Calculated properties

* TaCoIr (Imma, no. 74): PBEsol volume 14 Å³ per atom
* AgScSe₂ (I4₁/amd, no. 141): PBE volume 23 Å³ per atom
* cubic perovskite PbHfO₃: r²SCAN+rVV10 volume 14 Å³ per atom [experiment: PbHfO3 (Pbam): volume = 14.10 Å³/atom (100 K, diffraction)]
* WMo3C4 (P63/mmc), +1.2% biaxial strain in the (0001) plane: r2SCAN volume 11 Å³ per atom
* CdZnSe₂ (P3m1, no. 156), pressure: 6 GPa: PBE+D3(BJ) volume 23 Å³ per atom
* Pd₂GeSi (P2₁, no. 4), +1.2% (001) biaxial strain: PBEsol volume 15 Å³ per atom
* cubic double perovskite Sr₂AlTaO₆: PBE volume 12 Å³ per atom
* Na2Ti2Sb2O (I4/mmm), +2.4% biaxial strain in the (001) plane: PBE volume 21 Å³ per atom [experiment: unstrained Na2Ti2Sb2O (I4/mmm): volume = 20.40 Å³/atom (diffraction)]